compound  space group  system  functional  remark  result  lab value
2H-BaCoO3  P63/mmc  -  LDA  -  density of electronic states g(E) within roughly 0.4 eV on either side of the Fermi level 0.467 states/eV per atom; spin polarisation near the Fermi level -64.82 %; largest single-site spin moment (m_max) 0.784 μ_B  ordered moment = 0.53 μB (hexagonal, chains of face-sharing CoO6 octahedra, for Co, neutron powder diffraction)
CGeSi4  P3m1  (11-20) surface plane, 3.6 Å film  PET-MAD-S 1.6 (machine-learned potential)  -  surface energy σ 0.95 J m⁻²  -
alpha-N4Si3  P31c  -  PW91  doubtful: it includes the strain energy of another functional's geometry  heat of formation -1.21 eV per atom  formation enthalpy = -828.9 kJ/mol (α)
CrGe2Se3  Immm  -  r2SCAN  -  mean atomic volume 21.0 Å3/atom  -
ordered Ga0.5Al0.5P0.25As0.75  R3m  -  LDA  -  lattice constant a 3.933 angstrom; unit cell dimension c 38.58 angstrom; theoretical density 4.330 g/cm3; average nearest-neighbour interatomic distance 2.393 angstrom; smallest interatomic separation 2.336 angstrom  -
ordered RuGe0.5Si0.5  P21  (100) surface plane, 4.8 Å film  PBE  -  average nearest-neighbour interatomic distance 2.439 angstrom; separation of the film's two opposite outermost atomic planes 3.374 angstrom; smallest interatomic separation 2.385 angstrom  -
MnP-type GePd  -  (010) surface plane, 5.4 Å film  PBEsol  -  density of electronic states g(E) within roughly 0.4 eV on either side of the Fermi level 0.447 states/eV per atom  -
NbWSe2Te2  P3m1  Cl substituting for Te (site 1 of 4), 1 in 12  PBE+D3(BJ)  -  lattice constant a 3.420 angstrom; unit cell dimension c 26.18 angstrom; average bond length at the dopant site (3 nearest neighbors) 2.490 angstrom; relative variation of the volume per atom -1.324 %  -
BaGePt  P213  (001) surface plane, 13.7 Å film  PET-OMAD-S (machine-learned potential)  -  surface energy σ 0.88 J m⁻²  -
Ge2HfSn  R3m  (11-20) surface plane, 8.7 Å film  PBE  doubtful: the cells may differ in a second way, such as a distortion that only some of them made, so their differences needn't come from the stated change  work function 4.38 eV  -
Ca2O6ScV  I4/m  -  LAK  doubtful: it includes the strain energy of another functional's geometry  heat of formation -3.26 eV per atom  -
ordered In0.5Ga0.5P0.75As0.25  R3m  (11-20) surface plane, 4.1 Å film  PBE  -  calculated bandgap energy 1.84 eV  -
In2AsSb  R-3m  (11-20) surface, 6.2 Å film  MACE-MPA-0 (machine-learned potential)  -  surface energy σ 0.39 J m⁻²  -
α-Cr  -  (001) surface plane, 10.0 Å film  RPBE  doubtful  work function 3.89 eV  Cr (Im-3m): work function = 4.5 eV (approximate)
ordered In0.2Al0.8P0.4As0.6  R3m  neutral vacant P site (next to 4 Al), 30-atom cell  PBEsol  doubtful: the moment doesn't fit the electron count, so bands are partly filled on this k-mesh  calculated energy separation between the highest filled and lowest empty states 0.000 eV  -
akimotoite (MgO3Si)  R-3  (0001) surface plane, 18.3 Å film  PBEsol+D3  -  E_vac − E_CBM 0.77 eV  -
TiO2-II  Pbcn  (100) surface, 9.1 Å film  PBE  -  E_vac − E_CBM 5.29 eV  TiO2 (phase not stated): electron affinity = 3.9 eV
CdAs  Pbca  -  HSE06@PBE  -  calculated bandgap energy 0.49 eV  -
FePd  P63/mmc  (10-10) surface plane, 9.3 Å film  PBEsol  -  work function 4.86 eV  -
GeSiTi  F222  (110) surface plane, 6.4 Å film  PBE  -  work function 4.62 eV  -
AlNaSi  P4/nmm  (100) surface plane, 12.3 Å film  r2SCAN  -  E_vac − E_CBM 3.27 eV  -
InLu2Pd2  P4/mbm  Cu-for-Pd substitution, 25% Cu  r2SCAN  -  density of electronic states g(E) within roughly 0.4 eV on either side of the Fermi level 0.551 states/eV per atom  -
rhombohedral In2S4Zn  -  neutral Zn-on-In antisite (4-fold site), 28-atom cell  r2SCAN+D3(BJ)  -  mean outward displacement of first-shell atoms from the defect site -0.137 angstrom; largest host-atom relaxation distance 0.203 angstrom  -
GeSSe5Sn2  Cm  -  PET-OMat-S+D3(BJ) (machine-learned potential)  -  mean atomic volume 24.1 Å3/atom  -